PET-OMAD-S (machine-learned potential) gives Au2CdPbS2Se2 (Fmm2, orthorhombic) (on the lattice of Ag2CdPbS2Se2) (remark: without LO-TO splitting) an ω_max(Γ) of 289 cm-1.
HSE06 hybrid DFT predicts that Ag9Au (P4/mmm, tetragonal) has a calculated Eg of 0.0 eV.
HSE06 hybrid DFT predicts that SrHg2Ge2 (I4/mmm) has a formation enthalpy of -0.2 eV per atom.
HSE06 hybrid DFT predicts that Ag5Cu2 (C2/m, monoclinic) has a formation enthalpy of 0.1 eV per atom.
r2SCAN meta-GGA predicts that Z-phase CrNTa (P4/nmm, tetragonal) (-0.5% biaxial strain in the (100) plane) has a calculated Eg of 0.0 eV.
HSE06 hybrid DFT gives Br6MnPt (R-3, rhombohedral) an average nearest-neighbor distance of 2.513 Å, a lattice constant a of 6.514 Å, a unit-cell parameter c of 17.56 Å and an average Br-site bond length (2 nearest neighbors) of 2.599 Å.
HSE06 hybrid DFT gives Cu3Zn (Pmm2) an average DOS within approximately ±0.2 eV of the Fermi level of 0.229 states/eV per atom and a mean Fermi speed of 10.91 10⁵ m/s.
SevenNet-l3i5 (machine-learned potential) predicts that Sc2Se2O6ClF (Pm) has a G_VRH of 18.31 GPa, a Hill-averaged Young's modulus of 47.31 GPa, a maximum phonon frequency at Γ (simulation cell) of 842.2 cm-1, a νH of 0.292, a longitudinal wave speed cL in a polycrystal of 4.434 km s⁻¹ and a S-wave velocity of the polycrystalline material of 2.402 km s⁻¹.
vdW-DF3-opt2 predicts that PRhSr (P63/mmc, hexagonal) has a formation enthalpy of -0.9 eV per atom.
DFT (PBEsol) gives beta-niobium hemicarbide an atomic volume of 14 Å³ per atom.
DFT (PBEsol) gives Al6CuLa (P4/mmm, tetragonal) a formation enthalpy of -0.3 eV per atom.
When PtSi (Pnma) is measured, the volume is 14.79 Å³/atom (diffraction). CHGNet 0.3.0 (machine-learned potential) gives platinum monosilicide (C2/m, monoclinic) (remark: doubtful: it relaxed to a cell whose proportions differ from the given one's by over 8%) an atomic volume of 16 Å³ per atom.